First-principles data

WC gives diamond cubic Sn (+3% [001]/[110] shear strain) a density of states within about 0.2 eV of the Fermi energy of 0.077 states/eV per atom.

Experimentally, unstrained O2 Si1 (P3221) has a volume of 12.56 Å³/atom (diffraction). non-SCC DFTB (tight binding) gives O2 Si1 (Ia-3d) (under biaxial strain of -0.75% in the (111) plane) a volume of 16.3 A^3/atom.

PET-OMAD-S (machine-learned potential) predicts that CuAl4Sb4Te (Cm) has a bulk elastic modulus of 51 GPa.

HSE06+D3 gives C6H18BGaO (P21/c) (at 0.5 GPa) a theoretical band-gap energy of 6.95 eV.